DFT results

TiRu2Si [Fm-3m], (110) surface, 18.9 Å film | optB88-vdW | N(E) within ~0.2 eV of E_F: 0.240 states/eV per atom
MnBiSe3 [P21/m, #11], (010) slab, d_slab = 12.7 Å | r2SCAN meta-GGA (remark: doubtful: it includes the strain energy of another functional's geometry) | surface energy σ: 0.29 J/m²
ZrHf5C3N3 [Amm2, #38], neutral C vacancy (V_C) (next to 6 Hf), 24-atom simulation cell, with respect to the elemental phases | r2SCAN meta-GGA | formation enthalpy: 2.18 eV
BiPdMg2 [P4/mmm, #123], (110) slab, d_slab = 7.0 Å | MS-PBEl | E_vac − E_F: 3.87 eV
Mo3Ta4 [R3m, #160] | DFT (PBEsol) | N(E) within ~0.2 eV of E_F: 0.795 states/eV per atom | Hill-averaged shear modulus G_H: 73.52 GPa | VRH Young's modulus: 200.0 GPa | elastic tensor component C11: 326.0 GPa | elastic tensor component C12: 196.5 GPa | elastic tensor component C13: 189.1 GPa
Pb6S4SeTe [Cm, #8], neutral Pb vacancy (V_Pb) (next to 3 S and 2 Te), 36-atom simulation cell, with respect to the elemental phases | DFT-LDA | formation enthalpy: 2.15 eV
Cu4PdSb [F-43m, #216], neutral N interstitial defect (N_i), 24-atom supercell | HLE17 | N(E) within ~0.4 eV of E_F: 0.286 states/eV per atom
CuKSe [P63/mmc, #194], As substituting for Se (As_Se), 1 of 8 replaced | AM05 (remark: doubtful) | total spin moment m_s of the cell: 0.313 μB | largest atomic spin magnetic moment: 0.041 μB
full-Heusler InCu2Mn, (110) slab, d_slab = 8.6 Å | AM05 (remark: doubtful) | spin polarisation in the vicinity of the Fermi level: -20.63 %
rutile TiO2 [P42/mnm, #136] | SevenNet-l3i5 (machine-learned potential) | formation enthalpy: -3.02 eV per atom; vs measured: formation enthalpy -944 kJ/mol (rutile, 298 K)
SnGaHf4N2 [P-6m2, #187] | HSE06 hybrid DFT | N(E) within ~0.2 eV of E_F: 0.320 states/eV per atom
In3S4 [Fd-3m, #227], Ni substituting for In (Ni_In) (4-fold site), dopant: Ni, 16.7% | DFT-LDA (remark: doubtful: the run may have ended in a false, metastable or unconverged electronic or spin state) | N(E) within ~0.4 eV of E_F: 0.386 states/eV per atom | total spin moment m_s of the cell: 0.000 μB | largest atomic spin magnetic moment: 0.000 μB
VCo5 [Cmmm] | SCAN+rVV10 (remark: doubtful) | magnetization M: 1.06 μ_B/atom
Ba2ZnBi2 [Ibam] | r2SCAN meta-GGA | V/N: 38.0 Å3/atom; vs measured: volume 36.96 Å³/atom (200 K, diffraction)
Cr4MoHf [F-43m, #216], Na substituting for Hf (Na_Hf), 1 of 4 replaced | HISS | N(E) within ~0.4 eV of E_F: 0.426 states/eV per atom
Cu8Sn [I4/mmm], (110) surface, 11.0 Å film | r2SCAN+D3(BJ) | surface energy σ: 2.34 J/m²